Computed values

wurtzite gallium mononitride, +1.2% equibiaxial strain in (0001)
functional: GGA-PBE
remark: without LO-TO splitting
top zone-centre optical mode: 644 cm^-1
measured: unstrained GaN (P63mc): highest zone-centre phonon = 692 cm⁻¹ (300 K, inelastic x-ray scattering)

Pb4C3Ge in P3m1
functional: r2SCAN+rVV10
DOS near E_F (about ±0.2 eV): 0.279 states/eV per atom

B1 Ga1 Sb2 in R3m
functional: GGA-PBEsol
volume per atom: 22.9 Å³ per atom

Hf1 S4 Zr1 in P-3m1, uniaxial [1-100] strain of -4.5%
functional: DFT-LDA
hole effective mass m_h* harmonically averaged over directions: 0.319 m0